Computed values

Formula	Symmetry	System	Method	Remark	Volume per atom [Å^3/atom]	experimental value
barium hafnium oxide Ba5Hf4O13	I4/mmm	uniaxial strain ε = +2% along [001]	PBEsol	-	15.1	-
PdTe2	P-3m1	-3% biaxial strain in the (10-10) plane	r2SCAN+SOC	-	24.4	unstrained PdTe2 (P-3m1): volume 23.90 Å³/atom (113 K, diffraction)
C26H34N4	P-1	pressurized to 1 GPa	HSE06+D3	-	7.6	C26H34N4 (P-1) at ambient pressure: volume 8.30 Å³/atom (173 K, diffraction)
Ce-Ni compound CeNi	Cmcm	-	PET-OMat-S (machine-learned potential)	-	20.2	-
Ni2GeSi	P4/nmm	-1.5% biaxial strain in the (001) plane	PBEsol	-	11.8	-
cesium rubidium rhodium oxide CsRb2RhO4	I-4m2	uniaxial strain ε = -1% along [001]	HSE06	-	21.0	-
Y4N2STe2	C2/m	-1.6% uniaxial strain along [001]	HSE06	-	23.9	-
C18H10F3NO6S4	P-1	pressurized to 2 GPa	HSE06+D3(BJ)	doubtful: the cell isn't fully relaxed	10.4	C18H10F3NO6S4 (P-1) at ambient pressure: volume 11.74 Å³/atom (300 K, diffraction)
zinc lead oxide ZnPbO3	R-3	-	r2SCAN	-	12.3	-
V-Ir-Ni compound V4IrNi3	R-3m	pressurized to 6 GPa	PBEsol	-	12.0	-
Ta-Mo compound TaMo2	Fd-3m	-	r2SCAN	-	17.0	-
CS2	Cmce	+3% biaxial strain parallel to (010)	HSE06+D3	-	30.4	-
cesium rhenium oxide Cs3ReO4	I-42m	-	MACE-MPA-0+D3(BJ) (machine-learned potential)	doubtful: it relaxed to a cell whose proportions differ from the given one's by over 8%	23.6	-
Ta-Mo compound TaMo15	Pm-3m	+1.5% biaxial strain parallel to (001)	SevenNet-0 (machine-learned potential)	-	16.2	-
silver titanium tin sulfide AgTiSnS4	Imma	uniaxial strain ε = -1% along [001]	r2SCAN	-	21.3	-
magnesium manganese oxide Mg3MnO4	Pmmm	-	LDA	-	9.3	-
CdLaAu2Zn2	P-3m1	+1.5% uniaxial strain along [11-20]	PBEsol	-	20.1	-
lead oxide PbO	Fm-3m	-	optPBE-vdW	-	18.4	PbO (P4/nmm): volume 19.63 Å³/atom (78 K, diffraction)
Sc5Ga3N8	P2/m	-	HSE06	-	10.6	-
lead tin magnesium telluride PbSn2Mg2Te5	I4mm	-	PBEsol	-	29.8	-
LaYFe2CSi2	Cm	-	HSE03	-	16.2	-
B2 PdAl	-	+1.6% biaxial strain parallel to (001)	MS-PBEl	doubtful: the k-mesh, or the interpolation on it, may be too coarse	14.4	-
tantalum niobium arsenide TaNb4As5	R-3m	pressurized to 6 GPa	r2SCAN	-	17.5	-
manganese gallium germanide MnGaGe	P4/nmm	FM state	PBEsol	-	14.5	-